CaNd2Te4 (R-3m) was studied in GGA-PBE, where its formation energy equals -1.46 eV/atom.

Within r²SCAN, Li₁₁Co₂N₇ (P1, No. 1) is found to have a formation energy of -0.36 eV/atom.

K₃Fe₂O₈ (R3̄m, No. 166) was studied in r²SCAN, where its formation energy equals -1.37 eV/atom.

Ti₇Ag₄ (I4/mmm, No. 139) was studied in r²SCAN, where its formation energy equals -0.03 eV/atom.

Within r²SCAN, TlAs₂O₆ (P3̄1m, No. 162) is found to have a formation energy of -1.18 eV/atom.

AlBS3 (P-1) was studied in HSEsol, where its formation energy equals -0.74 eV/atom.

Within r2SCAN+rVV10, Ga2AlTe3 (C2/m) is found to have a formation energy of -0.43 eV/atom.

Within r²SCAN, MnPdGe (P4/nmm) is found to have a formation energy of -0.32 eV/atom.

Within r2SCAN+rVV10, LiSbSe₂ (C2/c, No. 15) is found to have a formation energy of -0.72 eV/atom.

Experimentally, TlAgSe (Pnma) has a formation enthalpy of -74.3 kJ/mol, or -0.2567 eV/atom (298 K, EMF). Within r²SCAN, TlAgSe (P4/nmm, No. 129) is found to have a formation energy of -0.32 eV/atom.

Within r2SCAN+rVV10, MgVO3 (R-3) is found to have a formation energy of -2.84 eV/atom.

Within r2SCAN+rVV10, LiBaBi (Pnma, No. 62) is found to have a formation energy of -1.03 eV/atom.